Ba2LaNbO6 (C2/m) (-2.4% biaxial strain in the (001) plane) was studied in r2SCAN meta-GGA, where its mean atomic volume equals 15.8 Å³ per atom. Measurements on unstrained Ba2LaNbO6 (C2/m) find a volume of 16.10 Å³/atom (diffraction).